## hexagonal iron phosphide Fe2P (space group P-62m)
vdW-DF2 results
bulk modulus: 170 GPa
experiment: bulk modulus 165 GPa (powder)

## A15 Nb3Sn (space group Pm-3n)
RPBE results
bulk modulus: 156 GPa
experiment: bulk modulus 165 GPa (A15, 35 K, adiabatic)

## tetragonal CsPb2Br5
optB86b-vdW, Reuss's bound, as under hydrostatic pressure results
bulk modulus: 17 GPa
experiment: bulk modulus 11.5 GPa (tetragonal layered, high-pressure diffraction)

## cubic potassium iodide KI (space group Fm-3m)
optB86b-vdW results
bulk modulus: 13 GPa
experiment: bulk modulus 12 GPa (B1 (NaCl-type))

## B1 NbC
DFT-PBE results
bulk modulus: 302 GPa
experiment: bulk modulus 307 GPa (initial value from lattice parameter compression, shock-based marker pressure scale, high-pressure X-ray diffraction)

## szomolnokite (FeSO4·H2O)
vdW-DF-cx results
bulk modulus: 51 GPa
experiment: bulk modulus 45.2 GPa (high-pressure XRD)

## alpha-Al2O3
DFT-r2SCAN results
bulk modulus: 256 GPa
experiment: bulk modulus 253 GPa (corundum, adiabatic)

## body-centered cubic Mo
PET-MAD, Reuss's bound at 300 K, on a structure that the potential relaxed and DFT didn't results
bulk modulus: 176 GPa
experiment: bulk modulus 272.5 GPa (300 K)

## zircon-type DyVO4
DFT-PBE results
bulk modulus: 129 GPa
experiment: bulk modulus 140 GPa (from the elastic constants)

## Ca2N (space group R-3m)
BLYP results
bulk modulus: 33 GPa
experiment: bulk modulus 45 GPa (synchrotron powder XRD in a diamond-anvil cell at room temperature)

## body-centered cubic K
DFT-HSE06 results
bulk modulus: 4 GPa
experiment: bulk modulus 3.3 GPa (bcc)

## NiSO4·H2O (space group C2/c)
revPBE results
bulk modulus: 53 GPa
experiment: bulk modulus 63.4 GPa (single crystal, single-crystal XRD in a diamond-anvil cell to 2.3 GPa)

## AlO(OH) (space group Pmn21)
rVV10 results
bulk modulus: 154 GPa
experiment: bulk modulus 152 GPa (powder, static compression)

## rutile MnF2 (space group P42/mnm)
r2SCAN+U results
bulk modulus: 94 GPa
experiment: bulk modulus 89 GPa (rutile, ultrasonic)

## PbAlO(BO3) (space group Pnma)
B3LYP results
bulk modulus: 76 GPa

## zincblende ZnTe
revTPSS results
bulk modulus: 47 GPa
experiment: bulk modulus 50.9 GPa

## cubic Y2O3
RPBE results
bulk modulus: 128 GPa
experiment: bulk modulus 145 GPa

## rocksalt TbN
optB88-vdW results
bulk modulus: 167 GPa
experiment: bulk modulus 176 GPa (high-pressure X-ray powder diffraction to 43 GPa)

## Ca3Al2Si3O12 garnet
DFT-PBE results
bulk modulus: 152 GPa
experiment: bulk modulus 168.4 GPa (grossular, garnet, single crystal, 298 K, adiabatic, 99 mol% grossular)

## CsH2PO4 (space group P21/m)
PBEsol, Reuss's bound, as under hydrostatic pressure results
bulk modulus: 22 GPa

## CaF2 (space group Fm-3m)
revTPSS results
bulk modulus: 81 GPa
experiment: bulk modulus 81 GPa (fluorite, isothermal, diamond anvil cell XRD)

## triclinic NaCaB5O6(OH)6·5H2O (space group P-1)
r2SCAN+rVV10 results
bulk modulus: 44 GPa

## B2 YMg
revPBE+D3 results
bulk modulus: 42 GPa
experiment: bulk modulus 42 GPa (Voigt average from measured stiffnesses)

## AlB2-type TiB2
HSEsol results
bulk modulus: 283 GPa
experiment: bulk modulus 251 GPa (298 K, adiabatic)